DFT results

Calculations on a sheet of Hf4Se4TeS3 with DFT-r2SCAN (remark: doubtful) yield an electron affinity (EA) of 5.02 eV.

Calculations on LiSbSe₂ (space group I4₁/amd, tetragonal) (+1.5% biaxial strain in the (100) plane, other dimensions held) with HSEsol yield a theoretical band gap of 0.00 eV.

Calculations on GaAl₂Sb₃ (space group P3m1, trigonal) (at 3 GPa) with DFT-PBEsol yield a volume per atom of 27.7 Å³ per atom.

With DFT-PBEsol, we obtain for Sn2GeSeTe2 (space group P3m1) a volume per atom of 27.9 Å³ per atom.

With DFT-PBE, we obtain for ScYN₂ (space group P3m1, trigonal) a formation energy from the elements of -1.77 eV atom⁻¹.

With DFT-PBEsol, we obtain for rutile tungsten(IV) oxide (space group P4₂/mnm, tetragonal) (-3% biaxial strain in the (110) plane) a strain along the (110) plane normal of 0.755 %.

With DFT-PBEsol, we obtain for M'-gadolinium orthotantalate (+2% biaxial strain in the (001) plane) a net magnetization of 1.17 μ_B/atom. Experiment gives unstrained GdTaO4 (C2/c) a saturation moment per atom of 1.147 μB (powder, saturating magnetisation at 2 K and 9 T).

With AM05, we obtain for RbCuAlN₂ (space group P4̄m2, tetragonal) (-0.5% biaxial strain in the (001) plane) a net magnetization of 0.11 μ_B/atom.

Calculations on Pb₂SnTiO₆ (space group P4/mmm, tetragonal) with BLYP yield a volume per atom of 13.7 Å³ per atom.

Calculations on CoPdNi₂Si₂Ge₂ (space group Pm, monoclinic) with PET-OMat-S (machine-learned potential) yield a volume per atom of 13.5 Å³ per atom.

Calculations on Fe₃Pt₄Ni₅ (space group Amm2, orthorhombic) (+1.5% biaxial strain in the (010) plane) with DFT-PBEsol (remark: doubtful: the average over energy may be far from the value at the Fermi level itself, and can even change the other way) yield a density of electronic states g(E) within roughly 0.4 eV on either side of the Fermi level of 0.951 states/eV per atom.

Calculations on AgI (space group F-43m) (+3% biaxial strain in the (001) plane, other dimensions held) with GW (G₀W₀@PBE) yield a theoretical band gap of 2.36 eV. As measured, unstrained AgI (zincblende, F-43m) has a band gap of 2.8 eV.

Calculations on ordered Hf₀.₅Zr₀.₅O₂ (space group Pc, monoclinic) (-0.5% biaxial strain in the (001) plane) with PET-OMAD-S+D3(BJ) (machine-learned potential) yield a volume per atom of 10.8 Å³ per atom.

Calculations on ordered MoS₁.₅Se₀.₅ (space group P2₁/m, monoclinic) (+2.4% biaxial strain in the (001) plane) with GFN1-xTB (tight binding) (remark: doubtful: it relaxed to a cell whose proportions differ from the given one's by over 8%) yield a theoretical band gap of 0.76 eV. As measured, MoS1.5Se0.5 (alloy, P63/mmc) has an optical gap of 1.79 eV (1 layer, photoluminescence).

With r2SCAN+rVV10, we obtain for alpha-MoCl3 (space group C2/m) a max. atomic spin moment m_s of 1.524 μ_B.

Calculations on Sr₂ScVO₆ (space group P2₁/c, monoclinic) with PBE+U yield a formation energy from the elements of -3.23 eV atom⁻¹.

Calculations on Fe₃Ni₂ (space group Fmmm, orthorhombic) (+0.5% biaxial strain in the (001) plane) with DFT-PBEsol yield a net magnetization of 1.66 μ_B/atom. In experiments on unstrained Fe0.6Ni0.4 (alloy, Fm-3m), the saturation moment per atom is 1.78 μB (magnetisation).

With PBE+U, we obtain for Fe₂AsO₅ (space group C2/c, monoclinic) a net magnetization of 0.00 μ_B/atom.

With DFT-PBEsol, we obtain for ordered Si₁.₅Ge₁.₅N₄ (space group Pm, monoclinic) (-0.75% biaxial strain in the (001) plane) an elastic strain energy of 1.608 meV/atom and an average in-plane stress (tensile positive) of -3.058 GPa.

With PET-OMat-S (machine-learned potential), we obtain for dipalladium silicide (space group Fm3̄m, cubic) (+1% biaxial strain in the (001) plane) a volume per atom of 15.8 Å³ per atom. In the lab, unstrained Pd2Si (P-62m) shows a volume of 13.94 Å³/atom (diffraction).

Calculations on LiPd₂Sn (space group Fm3̄m, cubic) with DFT-PBEsol yield a density of electronic states g(E) within roughly 0.2 eV on either side of the Fermi level of 0.398 states/eV per atom and a Fermi velocity averaged over the Fermi surface of 8.677 10⁵ m/s.

With HSE06@PBE, we obtain for WMoSe4 (space group P-6m2) (+2% biaxial strain in the (0001) plane) a theoretical minimum direct energy gap of 1.556 eV. In experiments on unstrained WMoSe4 (alloy, P63/mmc), the smallest direct gap is 1.6 eV (80 K, reflectance).

With PET-OMat-S (machine-learned potential), we obtain for ScAl (space group Fd-3m) a formation energy from the elements of -0.06 eV atom⁻¹.

With PW91, we obtain for PbGa₂O₄ (space group Ama2, orthorhombic) a theoretical band gap of 3.46 eV.